DFT results

crystal  space group  case  functional  remark  result  observed
Sc4Ir3Ag  R-3m  -  r2SCAN+SOC  -  density of states within about 0.4 eV of the Fermi level 0.445 states/eV per atom  -
SnIn2GeP4  Fmm2  neutral In-on-Sn antisite, 32-atom cell, from the pure elements  DFT-PBEsol  -  defect formation energy -0.23 eV  -
CuCo₂As₂O₈  P1̄, triclinic  (001) facet, 12.4 Å slab  hybrid DFT (HSE06)  -  calculated band gap 2.80 eV  -
Sc₂CoAl₄Ge₂  I4/mmm, tetragonal  (100) facet, 8.0 Å slab  hybrid DFT (HSE06)  -  calculated band gap 0.00 eV  -
NbPtAu  Cmcm, orthorhombic  -  mBEEF  doubtful: it includes the strain energy of another functional's geometry  energy of formation -0.52 eV/atom  -
RbLiTe  P4/nmm, tetragonal  point defect Hᵢ⁰, 48 atoms per supercell  AM05  doubtful: differences from other cells or methods may come from unequal k-meshes, smearings or other settings  largest spin moment on one atom 0.216 μB  -
ordered Hf₀.₈Ti₀.₂N  I4/m, tetragonal  (100) facet, 3.5 Å slab  MS1  -  density of states within about 0.2 eV of the Fermi level 0.468 states/eV per atom  -
Sc₅ZrRu₆  C2/m, monoclinic  point defect Ta_Sc (site 3 of 3), sublattice concentration 1/10  DFT (r2SCAN)  -  substitution energy -0.73 eV  -
Pt₆Ni₅P  Immm, orthorhombic  -  r2SCAN+rVV10  -  density of states within about 0.4 eV of the Fermi level 0.950 states/eV per atom; spin polarisation near the Fermi level -61.99 %; largest spin moment on one atom 0.941 μB  -
GaAl₂N₃  C2/m, monoclinic  point defect O_N (site 1 of 4), sublattice concentration 1/18  hybrid DFT (HSE06)  -  calculated widest gap near the Fermi level 4.082 eV; calculated gap between filled and empty levels 0.000 eV  GaAl2N3 (alloy, P63mc): band gap 4.87 eV (film, optical transmittance and reflectance)
Ti₃CoPd₂  P4/mmm, tetragonal  (110) facet, 7.9 Å slab  MACE-MPA-0 (machine-learned potential)  -  surface energy 1.72 J/m2  -
Hf₃CoSi₃  C2/m, monoclinic  -  hybrid DFT (HSE06)  doubtful: it includes the strain energy of another functional's geometry  energy of formation -0.81 eV/atom  -